{"formula": "tetragonal BaTiO3", "sg": "P4mm", "case": "-1.5% biaxial strain in the (001) plane", "xc": "rigid-ion Morse (force field)", "remark": "doubtful", "volume [Å³ per atom]": 13, "lab value": "unstrained BaTiO3 (P4mm): volume 12.86 Å³/atom (diffraction)"}
{"formula": "Pb2RuSnO6", "sg": "P4/mmm, no. 123", "xc": "PBE", "magnetic moment [μB per atom]": 0.2}
{"formula": "ordered Ta1.5Nb0.5O5", "sg": "Pm, no. 6", "xc": "LDA", "formation energy [eV per atom]": -3.1}
{"formula": "BiVSe4", "sg": "P2_1/m, no. 11", "case": "P21 starting geometry", "xc": "PBEsol", "energy relative to the Cmcm structure [meV/atom]": -33.36}